Calculated properties

When unstrained CS2 (Cmce) is measured, the highest zone-centre phonon is 1530 cm⁻¹ (ATR infrared). According to LDA, CS2 in No. 136 ((001) biaxial strain, ε = +1.5%) (remark: without LO-TO splitting) has a highest zone-center phonon frequency of 1533 cm-1.

According to PBEsol, K2Mg2SbBi in No. 99 (remark: without LO-TO splitting) has a highest zone-center phonon frequency of 258 cm-1.

According to MACE-MPA-0 (machine-learned potential), MnRuFeAl in No. 216 (remark: not the ground state; without LO-TO splitting) has a highest zone-center phonon frequency of 334 cm-1.

At the r2SCAN level, Al3PAs2 in I-4m2 (remark: without LO-TO splitting) shows a highest zone-center phonon frequency of 435 cm-1.

According to vdW-DF3-opt2, Ba2ZnSeO6 in Fm-3m (remark: without LO-TO splitting) has a highest zone-center phonon frequency of 582 cm-1.

According to PET-OMat-S (machine-learned potential), CoPtNi4 in No. 6 (remark: without LO-TO splitting) has a highest zone-center phonon frequency of 282 cm-1.

At the CHGNet 0.3.0 (machine-learned potential) level, MnNb2O6 in No. 136 (remark: without LO-TO splitting) shows a highest zone-center phonon frequency of 774 cm-1.

According to PET-OMat-S (machine-learned potential), Rb3Cs3Cd6AsP5 in No. 157 (remark: without LO-TO splitting) has a highest zone-center phonon frequency of 294 cm-1.